DFT results

* Gd6IrO12 [R-3]: DFT-r2SCAN volume 14 Å³/atom
* HgCd2Te2Se [Cmc21]: r²SCAN+rVV10 volume 33 Å³/atom
* SrGe2F6 [C2/m]: r²SCAN+rVV10 volume 16 Å³/atom
* NaCu4As2 [R-3m]: DFT-r2SCAN volume 16 Å³/atom
* frolovite (calcium metaborate tetrahydrate): r²SCAN+rVV10 volume 7 Å³/atom
* Hf2ZrC2 [R-3m]: DFT-r2SCAN volume 15 Å³/atom
* TaI2Cl2 [Immm]: r²SCAN+rVV10 volume 30 Å³/atom
* LiAuS [Fddd]: DFT-r2SCAN volume 19 Å³/atom [lab value: volume 18.69 Å³/atom (153 K, diffraction)]
* Zn2SnGeN4 [I-4]: DFT-r2SCAN volume 12 Å³/atom
* CaCu3Rh4O12 [Im-3]: DFT-r2SCAN volume 10 Å³/atom
* HfNb3O6 [R-3]: DFT-r2SCAN volume 14 Å³/atom
* Ba3Y2O5F2 [I4/mmm]: DFT-r2SCAN volume 18 Å³/atom
* RbCd(CO3)F [P-6c2]: DFT-r2SCAN volume 15 Å³/atom [lab value: volume 15.23 Å³/atom (293 K, diffraction)]
* V(BF4)F [C2/c]: r²SCAN+U volume 13 Å³/atom
* AgAlSeS [I212121]: DFT-r2SCAN volume 23 Å³/atom
* Ba4AlSbO8 [Cmmm]: DFT-r2SCAN volume 15 Å³/atom